formula, symmetry, system, theory, theoretical band gap [eV], observed
D019 MoRh3, P6_3/mmc, -, DFT-PBEsol, 0.00, -
monoclinic scandium oxide(100), C2/m, thickness t = 16.9 Å, DFT-HSE06, 5.53, bulk Sc2O3 (Ia-3): band gap = 5.9 eV (single crystal)
orthorhombic calcium selenite, Pnma, -, DFT-PBE, 4.14, -
Na2TaNbO6, P4mm, -, DFT-PBE, 1.97, -
CsGaS2-mC16, C2/c, "(001) surface, 8.3 Å film", PBEsol+D3, 2.72, -
chromium, -, "(001) slab, about 10 Å thick, with cobalt in place of the outermost chromium", DFT-PBEsol, 0.00, -
zinc blende aluminum arsenide, F-43m, -, GW (G0W0 from PBEsol), 1.92, band gap = 2.16 eV (298 K)
tetragonal Ba1 O6 Pb1 Zr2, P4/mmm, -, RPBE, 3.40, -
L10 AgAu, P4/mmm, -, PBE+D3(BJ), 0.00, -
Pt, Fm-3m, "(111) surface, 20.6 Å film", PBE+rVV10L, 0.00, "bulk Pt (Fm-3m): band gap = 0 eV (a metal, no gap)"
hexagonal ordered NiSe0.5S0.5(11-20), P-6m2, thickness t = 3.6 Å, RPBE, 0.00, -
tetragonal O4 Pa1 Y1(110), I4_1/amd, thickness t = 5.7 Å, r²SCAN0, 5.33, -
orthorhombic Al5 Ni1, Cmmm, -, DFT-PBE, 0.00, -
rhombohedral Cu1 Ge2 In1 O6, R3, -, SCAN, 0.00, -
orthorhombic ordered Al0.5Ga0.5As0.75Sb0.25, Pmm2, -, DFT (LDA), 0.35, -
orthorhombic tin monoxide, Pmn2_1, -, DFT-HSE06, 2.15, SnO (P4/nmm): band gap = 0.7 eV
3R-LaCuO2, -, -, DFT-PBE, 2.48, -
BiSb3S3Te3, Cm, -, r²SCAN+D4, 0.68, -
monoclinic indium monoselenide, -, "ultrathin sheet, thickness of 3 layers", HSE06@PBE, 1.95, "InSe (gamma, layered, R3m): optical gap = 1.9 eV (few layers, 2 layers, photoluminescence)"
spinel cadmium chromium selenide, -, -, r²SCAN0, 2.12, band gap = 1.3 eV (300 K)
RuSe2, Pnnm, -, DFT-HSE06, 1.36, RuSe2 (Pa-3): band gap = 0.9 eV
ScTa3Re2, Imm2, -, DFT-r2SCAN, 0.00, -
rhombohedral B2 N1 P1, R3m, -, LAK, 0.85, -
RuNiSi2, Pmn21, "(010) surface, 16.4 Å film", DFT-PBE, 0.00, -